Calculated properties

1. Al5Ag5La2 in Pmmm: r2SCAN shear modulus 51 GPa, modulus of elasticity 130 GPa
2. tetragonal MoBaO4: Boltzmann equation in r2SCAN r2SCAN BTE coherent share of κ_lat at 300 K 8.92 %, ratio of κL in the most conductive direction to that in the least conductive at 300 K (Boltzmann transport, r²SCAN) 1.24, κ_lat along the lowest-conductivity axis (T = 300 K, BTE, r²SCAN) 2.23 W/m-K, mean fractional phonon linewidth at T = 300 K from r²SCAN Boltzmann transport calculations 2.36 %, Tr(κL)/3 (r2SCAN, T = 300 K) 2.6 W/m-K
3. Mo2Ba3O7(001) surface in I4/mmm: r2SCAN ionization energy 1.02 eV
4. SiSe in Cmc2_1: QSGW with the vertex fundamental gap from vertex-corrected quasiparticle self-consistent GW 1.45 eV, smallest direct gap in vertex-corrected quasiparticle self-consistent GW 1.52 eV
5. tetragonal perovskite TiBaO3: r2SCAN+rVV10 volume per atom 12.8 Å^3/atom; vs experiment: volume = 12.81 Å³/atom (298 K, diffraction)
6. CdMg2TeSe2 in Cmc2_1: Boltzmann equation in r2SCAN+rVV10 r2SCAN BTE coherent share of κ_lat at 300 K 2.10 %, ratio of κL in the most conductive direction to that in the least conductive at 300 K (Boltzmann transport, r²SCAN) 1.29, κ_lat along the lowest-conductivity axis (T = 300 K, BTE, r²SCAN) 3.89 W/m-K, mean fractional phonon linewidth at T = 300 K from r²SCAN Boltzmann transport calculations 1.21 %, isotropically averaged lattice contribution to the thermal conductivity at 300 K (vdW-corrected r2SCAN) 4.4 W/m-K
7. ZrBa4N4 in P-1, temperature: 300, grain: 20, mass of: Ba, mass: 56.4: Boltzmann equation in r2SCAN, with Ba's mass set to 56.4 relative coherence contribution to the lattice thermal conductivity at 300 K (BTE, r2SCAN, one element's mass changed) 42.85 %, four-phonon contribution to the total scattering rate of heat-carrying phonons at 300 K with one element's mass modified (BTE, r2SCAN) 21.3 %, mean free path above which phonons carry half of the heat at 300 K (Boltzmann transport equation, r²SCAN, altered mass for one element) 5.3 nm, r2SCAN phonon thermal conductivity in the a direction at 300 K from Boltzmann transport theory with one element's mass artificially altered 1.38 W/m-K, κl,b (300 K, BTE, r2SCAN, mass substitution on one element) 1.22 W/m-K, r²SCAN Boltzmann transport lattice thermal conductivity κ_lat along c at 300 K with an artificial mass for one element 1.35 W/m-K
8. orthorhombic TiY2O5 in Pnma: DD-r2SCANH with spin-orbit coupling energy by which the lowest direct gap exceeds the band gap with the DD-r2SCANH functional 0.13 eV
9. delafossite CuAlO2 in R-3m: HSE06 calculated minimum direct energy gap 3.97 eV
10. brannerite-type V2CuO6 in C2/m: r2SCAN+U, with HSE06's ε∞ maximum phonon frequency ω_max at Γ (with NAC) 986 cm-1
11. MgZn7O8 in Cm, (021) surface: r2SCAN surface energy γ 1.17 J/m^2
12. AlTi3C in Pm-3m, spin-paired calculation: r2SCAN volume per atom 14.5 Å^3/atom
13. InIrSc2 in P4/mmm: r2SCAN bulk resistivity at room temperature 27.8 μΩ-cm
14. BiBa4SbO(107) surface in I4mm: r2SCAN+rVV10 surface energy γ 0.65 J/m^2
15. AlOs2Tb2 in Immm: r2SCAN (remark: 4f moments left out) magnetization M 0.00 μ_B/atom
16. La3Bi2Se in P-3m1: r2SCAN K0 57 GPa